First-principles data

crystal; symmetry; experimental value; theory; cell volume per atom [Å3/atom]
SnGeSb4Te8; Cm; -; PET-OMat-S+D3(BJ) (machine-learned potential); 31.0
ZrHfGe₂O₈; I-4m2; -; MACE-MPA-0+D3(BJ) (machine-learned potential); 11.9
In2Ga3AlN6; Cm; -; GGA-PBE; 13.0
Sn₂AuNi; P-3m1; -; PET-OMat-S (machine-learned potential); 20.2
Pb₂SnCs₃Br₉; P-3m1; -; GGA-PBEsol; 39.6
Li2H2SO5; P21; volume 10.33 Å³/atom (diffraction); GGA-PBEsol; 10.2
zinc-blende GaP; -; volume 20.24 Å³/atom (diffraction); CHGNet 0.3.0 (machine-learned potential); 20.8
NiIrCoRuSi₈; Pmm2; -; r2SCAN meta-GGA; 13.8
GeSi₅; C2/m; -; GGA-PBE; 20.9
PdCoMn₂; P4/mmm; -; PET-OMat-S (machine-learned potential); 13.5
NiCoSi₂; P2₁; -; GGA-PBE; 11.1
Al₃N₂As; Imm2; -; GGA-PBE; 13.7